DFT results

DFT-PBEsol predicts that PbBi2Te4 (space group I-4m2) has a volume of 35.4 Å³ per atom. DFT (LDA) gives ordered Ta0.5Nb0.5P (space group C2) (-1% (010) biaxial strain) a volume of 15.1 Å³ per atom. DFT (r2SCAN) predicts that fluorite-type CoSi2 has a volume of 12.6 Å³ per atom. As measured, it has a volume of 12.87 Å³/atom (diffraction). DFT-PBEsol gives Hf2Zr2NbC3N2 (space group Imm2) (-3% biaxial strain in the (100) plane) a volume of 11.3 Å³ per atom. rev-vdW-DF2 predicts that Sc2Ge2Se5 (space group P-3m1) has a volume of 23.5 Å³ per atom. DFT-PBEsol predicts that rhombohedral CsGeBr3 (space group R3m) has a volume of 32.9 Å³ per atom. rSCAN predicts that ordered HgSe0.5S0.5 (space group P-4m2) (-3.6% (100) biaxial strain) has a volume of 26.9 Å³ per atom. DFT-PBEsol predicts that AuCu5I6 (space group P3m1) has a volume of 27.6 Å³ per atom. revPBE predicts that TiNb3O8 (space group Immm) (under an applied pressure of 4 GPa) has a volume of 11.6 Å³ per atom. DFT (r2SCAN) gives bixbyite In2O3 (space group Ia-3) a volume of 13.2 Å³ per atom. In the lab, In2O3 (Ia-3) shows a volume of 12.94 Å³/atom (diffraction). PET-MAD-S 1.6 (machine-learned potential) predicts that TiTa2NbC4 (space group R3m) has a volume of 10.9 Å³ per atom. DFT (LDA) predicts that Al2CO (space group P-6m2) has a volume of 10.3 Å³ per atom. DFT-PBE predicts that ordered Ga0.5Al0.5Bi (space group P3m1) (-4.5% strain applied along the [0001] axis) has a volume of 32.4 Å³ per atom. SevenNet-l3i5 (machine-learned potential) gives NaBiOTe (space group P4/nmm) a volume of 22.9 Å³ per atom. MS2 predicts that MgAl (space group Fd-3m) has a volume of 19.1 Å³ per atom. DFT-PBEsol predicts that ThAl4C4 (space group I4/m) has a volume of 12.4 Å³ per atom. DFT-PBE gives K2CdSe2O6 (space group R-3m) (-1% (0001) biaxial strain) a volume of 16.9 Å³ per atom. As measured, unstrained K2CdSe2O6 (R-3m) has a volume of 16.14 Å³/atom (298 K, diffraction). PET-OMat-S (machine-learned potential) predicts that GaN (space group P-6m2) has a volume of 10.3 Å³ per atom. In experiments on GaN (P63mc), the volume is 11.52 Å³/atom (diffraction). rev-vdW-DF2 predicts that Zr3S4Se2 (space group P3m1) has a volume of 23.3 Å³ per atom. DFT-PBEsol predicts that In4GaAlN6 (space group Cm) (-2% strain applied along the [001] axis) has a volume of 13.8 Å³ per atom. SevenNet-l3i5+D3(BJ) (machine-learned potential) predicts that Cd3In2SnO8 (space group Cm) (+1.6% (010) biaxial strain) has a volume of 14.8 Å³ per atom. DFT (r2SCAN) gives AuGaAl (space group F-43m) a volume of 18.3 Å³ per atom. PBE+D3(BJ) gives Ca2ZnBi2 (space group Ibam) a volume of 29.5 Å³ per atom. PET-MAD-S 1.6 (machine-learned potential) gives ordered In0.75Ga0.25Sb (space group R3m) a volume of 33.5 Å³ per atom. PBE+D3(BJ) gives wurtzite GaSb (space group P63mc) a volume of 28.7 Å³ per atom. WC gives Hf3N4 (space group Fd-3m) a volume of 13.1 Å³ per atom. As measured, Hf3N4 (I-43d) has a volume of 10.75 Å³/atom (diffraction). DFT (r2SCAN) predicts that Zr3C2 (space group P63/mmc) has a volume of 15.9 Å³ per atom. PET-OMat-S+D3(BJ) (machine-learned potential) predicts that In2S3 (space group R-3m) (+2% uniaxial strain along [1-100]) has a volume of 22.3 Å³ per atom. When unstrained In2S3 (R-3c) is measured, the volume is 21.83 Å³/atom (diffraction). Stillinger-Weber (force field) gives ordered Cd0.75Zn0.25Se (space group P21) a volume of 26.4 Å³ per atom. DFT-PBEsol gives CdMnTe2 (space group Cm) a volume of 31.7 Å³ per atom. DFT-PBEsol gives ordered Cd0.5Zn0.5O (space group R3m) a volume of 13.8 Å³ per atom. DFT (r2SCAN) gives Ta2NbC3 (space group P-62c) a volume of 12.2 Å³ per atom.